PET-MAD-S 1.6 (machine-learned potential) run on ThPt2Si2 in I4/mmm, -2.4% biaxial strain in the (100) plane (remark: without LO-TO splitting) finished: highest optical phonon frequency at Γ = 465 cm-1
DFT-PBEsol run on SnHfSr2O6 in P4/mmm, tetragonal finished: computed VBM–CBM gap = 2.70 eV
PET-OMAD-S (machine-learned potential) run on ZrTaN2 in P-6, hexagonal finished: elastic modulus C44 = 164.6 GPa, Poisson's ratio (Voigt–Reuss–Hill average) = 0.253, vL (polycrystal) = 6.609 km s⁻¹, polycrystalline transverse sound velocity = 3.801 km s⁻¹, Debye temperature ΘD from the average sound velocity = 551.2 K
DFT-PBE run on Mn2PbGeO6 in P4mm, tetragonal finished: net magnetic moment μ = 0.60 Bohr magnetons per atom
DFT-PBE run on L12 Fe3Pd in Pm-3m, cubic finished: density of states within about 0.2 eV of the Fermi energy = 1.137 states/eV per atom, spin polarization P close to the Fermi level = -74.70 %, max. atomic spin moment ms = 2.742 Bohr magnetons, directionally averaged bare plasma frequency = 6.175 eV, (ρλ)_avg over directions = 6.566 10⁻¹⁶ Ω m²
GLLB-SC run on ZnMgO2 in P3m1, trigonal, +2% isotropic strain within the (0001) plane finished: electron band mass = 0.32 m_0
DFT-PBE run on AuAgSr2P2 in P-6m2, hexagonal finished: mean atomic volume = 23.7 Å³/atom
HSE06@PBE run on InGaO3 in Cm, monoclinic finished: computed VBM–CBM gap = 2.73 eV; vs experiment: InGaO3 (β-Ga2O3 type, C2/m): band gap 3.3 eV (approximate)
DFT (LDA) run on Ge2Ga2O5 in P-3m1, trigonal finished: electron band mass = 0.97 m_0
DFT-PBE run on tetragonal SrSnO3 in I4/mcm finished: density = 6.136 g/cc, mean nearest-neighbour (NN) spacing = 2.189 Å, cell length a = 5.742 Å, unit cell dimension c = 8.348 Å, ⟨dNN⟩ (Sn site, 6-fold coordination) = 2.083 Å; vs experiment: SrSnO3 (orthorhombic, Pnma): density 6.56 g/cm³ (powder, X-ray density)
DFT-PBEsol run on AgLa3 in P6_3/mmc, hexagonal, P = 2 GPa finished: cell length a = 7.056 Å, unit cell dimension c = 5.126 Å, density = 7.883 g/cc, mean nearest-neighbour (NN) spacing = 3.197 Å, minimum distance from Ag to its nearest neighbors = 3.197 Å, maximum first-shell Ag–neighbour separation r_max = 3.530 Å
DFT (LDA) run on PtAgCuAl in Pmmm finished: heat of formation = -0.39 eV per atom
DFT-PBEsol run on rock-salt CdS, +3% isotropic strain within the (001) plane finished: density = 5.847 g/cc, mean nearest-neighbour (NN) spacing = 2.647 Å, minimum distance from Cd to its nearest neighbors = 2.647 Å, maximum first-shell Cd–neighbour separation r_max = 2.784 Å, ε⊥ (normal to the (001) plane) = -2.061 %; vs experiment: unstrained CdS (wurtzite, P63mc): density 4.83 g/cm³
PET-OMat-S (machine-learned potential) run on Mo2Ti2CN3 in P3m1, trigonal, uniaxially strained by -0.5% along [0001] finished: mean atomic volume = 10.0 Å³/atom
MEAM (force field) run on Ni3Co3FeMn in P-4m2, tetragonal (remark: without LO-TO splitting) finished: highest optical phonon frequency at Γ = 298 cm-1
DFT-PBE run on InGaNSb in R3m finished: density of states within about 0.2 eV of the Fermi energy = 0.233 states/eV per atom
DFT (r2SCAN) run on PdPtSi in I-4m2, tetragonal finished: mean atomic volume = 15.3 Å³/atom
DFT-PBEsol run on Si4CGe3 in Amm2, orthorhombic finished: cell length a = 3.702 Å, length of lattice vector b = 7.448 Å, unit cell dimension c = 10.50 Å, density = 3.926 g/cc, mean nearest-neighbour (NN) spacing = 2.159 Å
DFT-PBE run on TaTiWMo in Pmmn, +3% uniaxial strain along [100] finished: density of states within about 0.2 eV of the Fermi energy = 1.002 states/eV per atom
SevenNet-l3i5+D3(BJ) (machine-learned potential) run on BiGaO4 in P3_121, trigonal, +3% isotropic strain within the (0001) plane finished: energy relative to the unstrained structure = 2.331 meV atom⁻¹, average in-plane stress (σxx + σyy)/2 (tensile > 0) = 0.782 GPa
DFT-PBE run on CuGaSeTe in Cc (remark: doubtful: the gap is so narrow that the bands may be crossed or inverted) finished: computed VBM–CBM gap = 0.10 eV; vs experiment: CuGaSeTe (I-42d): band gap 1.4 eV (film, optical transmittance and reflectance)
DFT (LDA) run on Sn3Ge5S4Se4, sheet, +3% biaxial strain in its plane finished: reciprocal of the direction-averaged inverse hole effective mass = 0.320 m_0
MACE-MPA-0 (machine-learned potential) run on CoNi3Fe3Mn in Pmm2, orthorhombic, P = 3 GPa finished: mean atomic volume = 11.4 Å³/atom
RPBE run on PbBaOS in R3m, rhombohedral, uniaxially strained by +2% along [0001] finished: computed Eg^dir = 2.068 eV
TPSS run on anti-CdCl2-type Cs2O in R-3m, rhombohedral finished: computed Eg^dir = 1.736 eV; vs experiment: smallest direct gap 2.2 eV (powder, 4.2 K, optical absorption)
PW91 run on Bi2Se in P-3m1, trigonal, -2.4% isotropic strain within the (10-10) plane (remark: doubtful) finished: density of states within about 0.4 eV of the Fermi energy = 0.415 states/eV per atom
DFT-PBEsol run on ZrRuC in P-62m finished: density of states within about 0.2 eV of the Fermi energy = 0.508 states/eV per atom
hybrid DFT (HSE06) run on cubic GeTe in Fm-3m (remark: doubtful: the step to a band edge, which was taken from another method's bands, may not hold here) finished: computed Eg^dir = 0.372 eV
DFT-PBE run on Co3Lu2Si5 in Ibam, orthorhombic finished: density of states within about 0.4 eV of the Fermi energy = 0.494 states/eV per atom, spin polarization P close to the Fermi level = 1.11 %, max. atomic spin moment ms = 0.240 Bohr magnetons
DFT-PBEsol run on Nb4Ti4C5 in Cm, monoclinic, +1.2% isotropic strain within the (001) plane finished: density of states within about 0.4 eV of the Fermi energy = 0.480 states/eV per atom, energy relative to the unstrained structure = 4.001 meV atom⁻¹, average in-plane stress (σxx + σyy)/2 (tensile > 0) = 4.273 GPa
AM05 run on RuSi2 in Fm-3m, cubic finished: density of states within about 0.2 eV of the Fermi energy = 0.730 states/eV per atom, mean carrier speed at the Fermi energy = 5.756 10⁵ m/s
DFT-PBEsol run on CaZrO2I2 in P4mm, at 1 GPa finished: computed Eg^dir = 2.243 eV